{"formula": "palladium (Pd)", "case": "(111)-cut slab, thickness ≈ 13 Å, Au substituted for the outermost Pd", "xc": "GGA-PBEsol", "E_vac − EF [eV]": 5.30}
{"formula": "niobium (Nb)", "sg": "Im-3m", "case": "(110)-oriented surface, slab thickness = 11.7 Å", "xc": "GGA-PBE", "E_vac − EF [eV]": 4.54, "experimental value": "work function 4.63 eV ((110) face)"}
{"formula": "disilicon carbide (Si2C)", "sg": "Fd-3m", "case": "(001)-oriented surface, slab thickness = 10.1 Å", "xc": "GGA-PBE", "E_vac − EF [eV]": 3.99}
{"formula": "InAu2Sc", "case": "(110)-cut slab, film thickness ~7 Å", "xc": "GGA-PBEsol", "E_vac − EF [eV]": 4.25}
{"formula": "MnLaSi2(001) surface", "sg": "Cmcm", "case": "slab thickness = 4.0 Å", "xc": "GGA-PBEsol", "E_vac − EF [eV]": 3.58}
{"formula": "manganese aluminum germanide (MnAlGe)", "case": "(001)-cut slab, thickness ≈ 12 Å, Mg substituted for the outermost Al", "xc": "GGA-PBE", "E_vac − EF [eV]": 3.73}
{"formula": "germanium disulfide (GeS2)", "case": "point defect Ga_Ge in a sheet, dopant: Ga, 8.33%", "xc": "GGA-PBEsol", "E_vac − EF [eV]": 5.63}
{"formula": "CuO", "sg": "P42/mmc", "case": "(101) surface, 10.2 Å film", "xc": "GGA-PBEsol", "E_vac − EF [eV]": 5.53, "experimental value": "CuO (tenorite, C2/c): work function 5.3 eV"}
{"formula": "TaSi", "sg": "P63/mmc", "case": "(0001) surface, 4.9 Å film", "xc": "r2SCAN meta-GGA", "E_vac − EF [eV]": 4.91}
{"formula": "tantalum disulfide (TaS2)", "case": "2D sheet, +4% in-plane biaxial strain", "xc": "GGA-PBE", "E_vac − EF [eV]": 6.02}
{"formula": "C40 tantalum digermanide(0001) surface", "case": "slab thickness = 11.2 Å", "xc": "GGA-PBEsol", "E_vac − EF [eV]": 4.40}
{"formula": "osbornite (titanium nitride)", "case": "(110)-oriented surface, slab thickness = 8.9 Å", "xc": "r2SCAN meta-GGA", "E_vac − EF [eV]": 2.93, "experimental value": "TiN (Fm-3m): work function 3.75 eV"}
{"formula": "BiCuOTe(100) surface", "sg": "P4/nmm", "case": "slab thickness = 6.0 Å", "xc": "GGA-PBEsol", "E_vac − EF [eV]": 3.64}
{"formula": "cobalt (Co)", "case": "(110)-cut slab, thickness ≈ 8 Å, Ni substituted for the outermost Co", "xc": "r2SCAN meta-GGA", "E_vac − EF [eV]": 4.46}
{"formula": "InYN2(001) surface", "sg": "I41/amd", "case": "slab thickness = 9.4 Å", "xc": "DFT-LDA", "E_vac − EF [eV]": 4.33}
{"formula": "B2 InPd(110) surface", "case": "slab thickness = 9.2 Å", "xc": "GGA-PBEsol", "E_vac − EF [eV]": 4.57}
{"formula": "MoTi(010) surface", "sg": "Cmmm", "case": "slab thickness = 16.4 Å", "xc": "r2SCAN meta-GGA", "E_vac − EF [eV]": 4.69}
{"formula": "NiVSi(110) surface", "sg": "F-43m", "case": "slab thickness = 5.8 Å", "xc": "GGA-PBE", "E_vac − EF [eV]": 4.57}
{"formula": "AgTi2(110) surface", "sg": "I4/mmm", "case": "slab thickness = 10.4 Å", "xc": "GGA-PBEsol", "E_vac − EF [eV]": 3.91}
{"formula": "PaSO(110) surface", "sg": "F-43m", "case": "slab thickness = 4.2 Å", "xc": "GGA-PBEsol", "remark": "doubtful: the cells may differ in a second way, such as a distortion that only some of them made, so their differences needn't come from the stated change", "E_vac − EF [eV]": 3.72}
{"formula": "NaCl-type indium monotelluride(001) surface", "case": "slab thickness = 9.4 Å", "xc": "GGA-PBE", "E_vac − EF [eV]": 4.53}
{"formula": "SnGe(010) surface", "sg": "Imm2", "case": "film thickness: 21.5 Å, termination: H", "xc": "GGA-PBEsol", "E_vac − EF [eV]": 4.48}
{"formula": "GeSi2C2Sn(010) surface", "sg": "Cm", "case": "slab thickness = 5.2 Å", "xc": "GGA-PBE", "E_vac − EF [eV]": 4.83}
{"formula": "Hf5C2N3(100) surface", "sg": "R-3m", "case": "slab thickness = 8.4 Å", "xc": "GGA-PBE", "E_vac − EF [eV]": 4.79}
{"formula": "Ni4VZr(100) surface", "sg": "C2/m", "case": "slab thickness = 7.8 Å", "xc": "DFT-LDA", "E_vac − EF [eV]": 4.94}
{"formula": "Pb2SnSe3", "sg": "P-3m1", "case": "(11-20) surface, 6.4 Å film", "xc": "r2SCAN+rVV10", "E_vac − EF [eV]": 4.07}
{"formula": "fluorite-type cobalt disilicide(111) surface", "case": "slab thickness = 12.3 Å", "xc": "revPBE", "E_vac − EF [eV]": 4.86, "experimental value": "CoSi2 (Fm-3m): work function 4.55 eV (polycrystal)"}
{"formula": "Ga4YLi(11-20) surface", "sg": "P-6m2", "case": "slab thickness = 8.7 Å", "xc": "GGA-PBE", "E_vac − EF [eV]": 4.19}
{"formula": "WC-type molybdenum phosphide(11-20) surface", "case": "slab thickness = 6.4 Å", "xc": "GGA-PBEsol", "E_vac − EF [eV]": 4.61}
{"formula": "rock-salt hafnium carbide(110) surface", "case": "slab thickness = 11.3 Å", "xc": "GGA-PBE", "E_vac − EF [eV]": 3.60, "experimental value": "HfC (Fm-3m): work function 4 eV"}
{"formula": "rock-salt yttrium antimonide(110) surface", "case": "slab thickness = 6.5 Å", "xc": "r2SCAN meta-GGA", "remark": "doubtful", "E_vac − EF [eV]": 3.98}
{"formula": "rhombohedral graphite (carbon)", "case": "2D sheet, N = 2 layers", "xc": "rVV10", "E_vac − EF [eV]": 4.33, "experimental value": "C (graphene monolayer, P63/mmc): work function 4.4 eV (monolayer, UPS)"}